tetragonal CaCo2Si2 (I4/mmm, No. 139) (-2.4% (001) biaxial strain) was studied in PBEsol, where its average volume per atom equals 14.1 Å^3/atom.

tetragonal CaAg2Ge2 (I4/mmm, No. 139) was studied in SevenNet-l3i5 (machine-learned potential), where its average volume per atom equals 21.0 Å^3/atom. When CaAg2Ge2 (I4/mmm) is measured, the volume is 20.49 Å³/atom (diffraction).

Within r2SCAN+rVV10, rhombohedral RuNi2Ge4 (R-3m, No. 166) is found to have an average volume per atom of 14.8 Å^3/atom.

monoclinic Ba2MgIn3 (Cm, No. 8) (+0.75% (001) biaxial strain) was studied in HSE06, where its average volume per atom equals 33.5 Å^3/atom.

In4NP2As (Cm) was studied in LDA, where its average volume per atom equals 22.8 Å^3/atom.

orthorhombic CaRh2B2 (Fddd, No. 70) was studied in PET-OMAD-S (machine-learned potential), where its average volume per atom equals 14.1 Å^3/atom. As measured, it has a volume of 14.29 Å³/atom (diffraction).

Within r2SCAN, tetragonal MgHf2Ti (P4/mmm, No. 123) is found to have an average volume per atom of 21.0 Å^3/atom.

rhombohedral Ir2NiPt2 (R-3m, No. 166) was studied in optPBE-vdW, where its average volume per atom equals 14.6 Å^3/atom.

Within HSE06, In4AsSb3 (I-42m) is found to have an average volume per atom of 33.2 Å^3/atom.

Within PBEsol, trigonal Ge5Si (P-3m1, No. 164) is found to have an average volume per atom of 22.3 Å^3/atom.

tetragonal Ni5SiAs (P4/mmm, No. 123) (under uniaxial strain of -1% in the [001] direction) was studied in HSE03, where its average volume per atom equals 11.5 Å^3/atom.

CaThI4Br2 (C2) was studied in r2SCAN+D4, where its average volume per atom equals 42.5 Å^3/atom.